r²SCAN + spin-orbit coupling predicts that Pt(NH3)2(OH)Cl·H2O in P21/c has a spin splitting of the valence band of 0.00 meV, a valence-band spin-splitting coefficient α of 0.00 eV Å, a conduction band spin-splitting energy of 0.00 meV and a conduction-band spin-splitting coefficient α of 0.00 eV Å. r²SCAN+U+rVV10 gives MnIBr₄ in #15 a density of states at the Fermi energy of 0.38 per eV per atom. DFT (r2SCAN) gives Rh₅Al₂Si in #55 an ε_2^inter(3 eV) of 15 and an ε_2^inter(5 eV) of 5.9. DFT (r2SCAN) gives CaAu10Bi in Pmmm a calculated band gap of 0.00 eV. r²SCAN+rVV10 gives GeP (germanium phosphide) in #166 a ρλ along the worst axis of 457 ×10⁻¹⁶ Ω m². r²SCAN+rVV10 predicts that BaCa₄Te₅ in #12 has an E_f of -1.94 eV/atom. r²SCAN+rVV10 gives La₈AsSe₄S₃ in #166 (remark: metallic, and in good metals electrons carry most of the heat) a Pugh's ratio B/G of 1.90, a v_l of 4.67 km/s, a transverse wave speed c_T of 2.60 km/s, a mean sound speed of 2.89 km/s, a Θ_D of 286 K and a glass limit of κ_lat of 0.61 W/m·K. DFT (r2SCAN) predicts that SrCu₄AsP₂ in #123 has an average Bader volume per Sr atom of 16.4 Å3, an average Bader volume per Cu atom of 13.2 Å3, an average Bader volume per As atom of 19.5 Å3 and an average Bader volume per P atom of 19.6 Å3. DFT (r2SCAN) gives Pd₂NbIn in #123 a shear modulus of 57.2 GPa, a Young's modulus E of 154 GPa, a Poisson coefficient of 0.34, a density of 10.4 g/cc, an incompressibility K of 165 GPa and a universal elastic anisotropy index of 0.66. DFT (r2SCAN) predicts that CuCrSe₂ (copper chromium diselenide) in #160 has a Néel temperature of 70 K, a magnetic ordering temperature in the mean-field approximation of 215 K, an asymptotic Curie temperature of 215 K and a magnon energy bandwidth of 59 meV. In experiments on it, the Néel temperature is 55 K (for Cr, of the Cr moments). r²SCAN+rVV10 predicts that Zn₂(O₂)F₄ in #12 has a hole DOS mass m_dh of 14 mₑ, a valence band effective density of states N_v at 300 K of 1.3e+21 per cm³ and a separation of the two highest valence bands in the VBM spin channel of 0.10 eV. DFT (r2SCAN) gives Ti₂Nb₃Cu₂ in #12 an E_f of 0.00 eV/atom.